Simulation summary

crystal & symmetry & case & method & remark & volume [Å³/atom] & expt. \\
\hline
hexagonal Gd2O3 & P63/mmc & - & BEEF-vdW & - & 16.6 & Gd2O3 (Ia-3): volume = 15.70 Å³/atom (diffraction) \\
orthorhombic Zn4Sn4Te3Se5 & Cmm2 & Cmm2 site ordering, fraction of unlike pairs = 42% & rev-vdW-DF2 & - & 28.4 & - \\
rhombohedral Nb2SnSrO6 & R3m & pressurized to 4 GPa & PBEsol & - & 13.4 & - \\
rhombohedral Mg5Cd2S7 & R3m & - & r2SCAN & - & 23.4 & - \\
tetragonal FeCa2O3Cl & P4/nmm & - & r2SCAN & - & 14.4 & volume = 14.44 Å³/atom (diffraction) \\
SrRuO3 & I4/mcm & - & HSE06 & - & 11.9 & SrRuO3 (Pnma): volume = 12.08 Å³/atom (diffraction) \\
monoclinic Na6Si2O7 & C2/m & - & r2SCAN & - & 14.1 & - \\
tetragonal Ag2V3TiZr6 & I4mm & - & r2SCAN & doubtful & 19.9 & - \\
monoclinic Zn2Cd2Se3Te & C2 & biaxially strained by -0.5% in the (001) plane & PBEsol & - & 26.4 & - \\
Ni2AuIn2 & P3m1 & at 4 GPa & r2SCAN & - & 16.4 & - \\
orthorhombic NiMo3W2 & Pmmm & - & r2SCAN+rVV10 & - & 15.1 & - \\
monoclinic C10H10Cl4N2Pt & C2/m & pressurized to 1.5 GPa & HSE06+D3(BJ) & - & 10.7 & C10H10Cl4N2Pt (C2/m) at ambient pressure: volume = 11.74 Å³/atom (173 K, diffraction) \\
rhombohedral Bi4SSeTe4 & R3m & uniaxial strain ε = -1% along [11-20] & GFN1-xTB (tight binding) & - & 27.9 & - \\
monoclinic Al2CdO4 & P21/m & - & PET-MAD-S 1.6 (machine-learned potential) & - & 10.3 & - \\
monoclinic NiPdHf2Si4 & Pm & - & PBEsol & - & 15.2 & - \\
tetragonal InRu4Zr5 & P4/mmm & - & r2SCAN+SOC & - & 18.3 & - \\
orthorhombic VTa2HfO8 & C222 & - & r2SCAN & - & 13.1 & - \\
Sc6GeTe3Se2 & C2/m & - & HSE06 & - & 22.8 & - \\
orthorhombic Hg2Mg3Se2Te3 & Imm2 & - & optPBE-vdW & - & 33.0 & - \\
Mn4Fe4Co & I4/mmm & - & PBEsol & - & 10.7 & - \\
BaNaSeF & P4/nmm & - & r2SCAN & - & 24.2 & - \\
rhombohedral Li4BaAs2 & R-3m & - & PET-OMat-S (machine-learned potential) & - & 20.9 & - \\
rhombohedral InNaO2 & R-3m & uniaxial strain ε = -0.8% along [1-100] & r2SCAN & - & 12.3 & - \\
InScB2N4 & P3m1 & - & HSE06 & - & 10.2 & - \\